We ran NEVPT2 on wurtzite zinc(II) sulfide (No. 186) (ion: Co2+, site: Zn) and found that its Co²⁺ ⁴A_2 → ⁴T_1(F) transition energy is 0.84 eV and its E(⁴T_1(P)) of Co²⁺ is 2.36 eV. When a (001)-oriented BaPt2Sn surface (No. 59) is calculated with r²SCAN, the E_vac − EF is 1.8 eV. When a (210)-oriented La3CBi surface (No. 221) is calculated with r2SCAN+rVV10, the E_vac − EF is 2.7 eV. When a (201)-oriented BaSr3Ti2Ge2O12 surface (No. 123) is calculated with r²SCAN (remark: may be polar), the surface energy per unit area is 1.3 J/m2. We ran r2SCAN+rVV10 on NbPo2 (No. 194) and found that its average volume per atom is 30 Å³ per atom. When the (211) surface of Pb2As2O7 (Imma) is calculated with r²SCAN, the surface energy per unit area is 0.1 J/m2. We ran r2SCAN+rVV10 on Ca3MgTe4 (No. 166) and found that its magnetic moment per atom is 0.0 μB/atom. We ran r2SCAN+rVV10 on Cd27Te19Se8 (No. 216) and found that its ΔEf is -0.5 eV atom⁻¹. When a neutral O vacancy in Al(SO4)F (No. 2) is calculated with r²SCAN, the change in net magnetic moment per vacancy is 0.00 μB. We ran PBEsol on MgB2C2 (No. 60) and found that its theoretical density is 2.46 g/cm3 and its energy relative to the most stable decomposition products is 21 meV/atom. We ran r²SCAN on ScZr2V3N3 (No. 123) and found that its maximum on-site magnetic moment is 1.28 μB, its saturation magnetic polarisation Js is 0.03 T, its modulus of the electron spin polarization P(EF) is 24 % and its magnetic energy difference ΔE = E_other − EFM (lowest-energy other order) is -110 meV per magnetic atom. When CaLa8Ru27Si17C (No. 38) is calculated with r²SCAN, the ΔEf is -0.6 eV atom⁻¹. We ran r2SCAN+rVV10 on InSbO2F4 (No. 13) and found that its modulus of rigidity (G) is 41 GPa and its Young's modulus of elasticity is 100 GPa. We ran r2SCAN with independent particles and HSE06's gap, at long wavelengths on NaCa6GdF16 (P-6m2) (gap: HSE06, wavelength: 589, thickness: 500) and found that its long-wavelength refractive index (IPA) is 1.50 and its long-wavelength birefringence in the independent-particle approximation is 0.037. We ran HSE06 on SnSiO4 (No. 141) and found that its calculated bandgap is 4.3 eV. When a (01-1)-oriented Be8Ge8BiP15 surface (No. 1) is calculated with r²SCAN, the surface energy per unit area is 1.0 J/m2. When ScAl2Se4 (No. 164) is calculated with r2SCAN+rVV10, the theoretical density is 4.07 g/cm3, the energy relative to the most stable decomposition products is 86 meV/atom, the energy of cohesion is 4.43 eV atom⁻¹ and the N(EF) is 0.32 per eV per atom. We ran r²SCAN on a (01-12)-oriented surface of lutetium(III) oxide (Lu2O3) (No. 167) and found that its ionization potential (IP) is 4.9 eV. We ran r²SCAN on Al2Si2O7 (Pnma) and found that its modulus of rigidity (G) is 35 GPa and its Young's modulus of elasticity is 88 GPa. When CsRa2Nb3O10 (No. 123) is calculated with r²SCAN, the average volume per atom is 16 Å³ per atom. We ran r²SCAN on TiMn2Co4Sb3 (I-4m2) and found that its modulus of rigidity (G) is 80 GPa and its Young's modulus of elasticity is 204 GPa. When MnFe6Ga6 (No. 71) is calculated with r²SCAN, the bulk modulus B0 is 130 GPa. When Na3Ti6O14 (Pm) is calculated with r²SCAN, the calculated bandgap is 1.4 eV. When yttrium monobismuthide (YBi) (No. 139) (non-spin-polarized) is calculated with r²SCAN, the average volume per atom is 32 Å³ per atom. When the (105) surface of Y5Ni2Bi (I4/mcm) (no spin) is calculated with r²SCAN, the surface energy per unit area is 1.0 J/m2. When Ba31YO31N (R3m) is calculated with r2SCAN0, the magnetic moment per atom is 0.0 μB/atom. We ran r²SCAN on a neutral K vacancy in CsKSi2 (No. 142) (K-rich growth conditions) and found that its defect formation enthalpy ΔHf is 1.4 eV. When Ba6Mo5O20(BO3) (No. 2) is calculated with r2SCAN+U (remark: the magnetic order is undecided), the maximum on-site magnetic moment is 0.35 μB, the saturation magnetic polarisation Js is 0.02 T and the magnetic energy difference ΔE = E_other − EFM (lowest-energy other order) is 0.0 meV per magnetic atom. When MnPtSb (F-43m) is measured, the volume is 19.96 Å³/atom (diffraction). We ran r²SCAN on MnPtSb (F-43m) and found that its average volume per atom is 20 Å³ per atom. When a (100)-oriented K2Hf3Pd9As3P4 surface (No. 11) is calculated with r2SCAN+rVV10, the surface energy per unit area is 0.9 J/m2. In the lab, KCuO (KAgO type, I-4m2) shows a density of 3.32 g/cm³ (X-ray density). When KCuO (Cmcm) is calculated with HSE06, the calculated lowest direct bandgap is 2.56 eV, the theoretical density is 2.98 g/cm3 and the energy relative to the most stable decomposition products is 17 meV/atom. We ran r²SCAN on LiCuBeAl2S5 (No. 4) and found that its theoretical density is 2.72 g/cm3, its energy relative to the most stable decomposition products is 30 meV/atom and its energy of cohesion is 4.31 eV atom⁻¹.